- (010) Ag$_{2}$Al surface in P2$_{1}$/m, #11, 7.5 Å slab: DFT-PBEsol surface formation energy 1.2 J/m2
- Ag$_{7}$Te$_{3}$Se in Cm, #8, neutral Te antisite on the Ag site (Te$_{Ag}$) (site 2 of 5), supercell of 33 atoms: OFR2 density of states within about 0.4 eV of the Fermi energy 0.361 states/eV per atom
- (010) aluminum oxide surface in C2/c, #15, 8.6 Å slab: DFT-HSE06 calculated band gap 5.2 eV; vs measured: bulk Al2O3 (R-3c): band gap 8.8 eV
- AgGaOS in P21/c, (001) surface, 11.6 Å film: SevenNet-l3i5+D3(BJ) (machine-learned potential) surface formation energy 0.7 J/m2
- GdPd$_{2}$Si in Pnma, #62: DFT-PBEsol volume 17 Å³/atom
- (100) GdCo$_{2}$B$_{2}$ surface in I4/mmm, #139, 8.8 Å slab: DFT-PBEsol magnetization M 1.4 μ_B/atom
- Mn4FeNi5 in P4/mmm, (101) surface, 10.7 Å film: DFT-HSE06 (remark: doubtful: it includes the strain energy of another functional's geometry) surface formation energy 1.9 J/m2
- Ti$_{4}$In$_{3}$, (0001)-cut slab, approximately 12 Å in thickness, {0001}-oriented with respect to the parent hexagonal axes: DFT-PBEsol work function 4.4 eV
- CaNi2P4 in Fddd, (100) surface, 6.4 Å film: DFT-HSE06 (remark: doubtful: it includes the strain energy of another functional's geometry) surface formation energy 0.9 J/m2
- V$_{2}$Ni$_{3}$ in Cmcm, #63: DFT-r2SCAN unit-cell edge length a 12.73 Å, cell length b 4.384 Å, unit-cell edge length c 4.117 Å, theoretical density 8.032 g/cm³, average distance from each atom to its closest neighbor 2.445 Å, minimum distance between any two atoms 2.436 Å
- CaFe$_{4}$Al$_{8}$ in C2/m, #12, neutral interstitial B (B$_{i}$), relative to the pure elements, supercell of 26 atoms: DFT-r2SCAN (remark: doubtful: it includes the strain energy of another functional's geometry) ΔE$_{f}$ 1.9 eV
- ordered Ba$_{0.5}$Sr$_{0.25}$Ca$_{0.25}$ in Cm, #8, Zr incorporated on the Ca sublattice (Zr$_{Ca}$), 1/9 substitution: DFT-HSE06 (remark: doubtful: a missing or small moment may come from starting with too little spin, or none) density of states within about 0.4 eV of the Fermi energy 1.249 states/eV per atom
- (11$\bar{2}$0) MgBe$_{2}$P$_{2}$ surface in P$\bar{3}$m1, #164, 7.3 Å slab: SevenNet-0+D3(BJ) (machine-learned potential) surface formation energy 1.3 J/m2
- (001) Ti$_{3}$Nb$_{2}$C$_{2}$N$_{3}$ surface in I4/mmm, #139, 10.8 Å slab: HSE12s (remark: doubtful: it includes the strain energy of another functional's geometry) surface formation energy 2.1 J/m2
- MnAu$_{6}$CdAg in Cm, #8: PET-OMat-S (machine-learned potential) bulk modulus K 113 GPa
- YGaO3 in C2/c, neutral O vacancy (site 1 of 3), 40-atom cell, from the pure elements: DFT-HSE06 ΔE$_{f}$ 5.2 eV
- CdZnSSe in P-4m2, Te substituting for S, 1 in 8: DD-RSH-CAM calculated largest gap near E$_{F}$ 2.234 eV, calculated HOMO-LUMO gap 2.234 eV; vs measured: Cd0.5Zn0.5S0.5Se0.5 (wurtzite, P63mc): band gap 2.43 eV (film, 300 K, optical transmission)
- Ru$_{3}$Ni in P$\bar{6}$m2, #187: DFT-r2SCAN density of states within about 0.4 eV of the Fermi energy 0.998 states/eV per atom
- Sc$_{3}$Te$_{4}$ in Cmmm, #65, La incorporated on the Sc sublattice (La$_{Sc}$) (site 1 of 2), 1/12 substitution: DFT-r2SCAN unit-cell edge length a 8.383 Å, cell length b 11.62 Å, unit-cell edge length c 4.182 Å, average distance from the dopant site to its 6 nearest neighbors 3.166 Å, volume change per atom 1.901 %
- WMoRuRh in Pmmm, #47: rMS-RPBEl density of states within about 0.4 eV of the Fermi energy 0.764 states/eV per atom
- AgZnIn in P3m1, neutral In vacancy, 27-atom cell, from the pure elements: GAM (remark: doubtful: it includes the strain energy of another functional's geometry) ΔE$_{f}$ 0.8 eV
- SrCa$_{2}$Ir in Cmcm, #63: PET-MAD-S 1.6 (machine-learned potential) volume 31 Å³/atom
- SrMg$_{2}$PtGe in I4mm, #107: SG4 volume 22 Å³/atom
- Y8C3N in R-3m, Hf substituting for Y (next to 2 C and 1 N), 12.5% Hf: DFT-PBEsol density of states within about 0.4 eV of the Fermi energy 0.825 states/eV per atom